Formula, Space group, System, Functional, Result, experimental value
CdGeBr6, -, 2D sheet, DFT (r2SCAN), a 6.737 Å; avg. NN distance r_NN 2.537 Å; thickness excluding van der Waals radii 2.956 Å, -
LiCo6Ge6, "P6/mmm, #191", -, DFT-PBE, a 5.048 Å; lattice parameter c 7.666 Å, "a = 5.048, c = 7.729 Å (diffraction)"
TiPdAlAs, "Pmn2_1, #31", -, DFT-PBE, a 3.588 Å; lattice constant b 5.824 Å; lattice parameter c 6.543 Å; D_calc 6.223 g cm⁻³; avg. NN distance r_NN 2.550 Å; shortest As nearest-neighbour distance 2.560 Å, -
NiAs-type TiTe, -, -, DFT-PBEsol, a 3.602 Å; lattice parameter c 7.226 Å; D_calc 7.179 g cm⁻³; avg. NN distance r_NN 2.754 Å, "a = 3.83, c = 6.39 Å (NiAs type (B8))"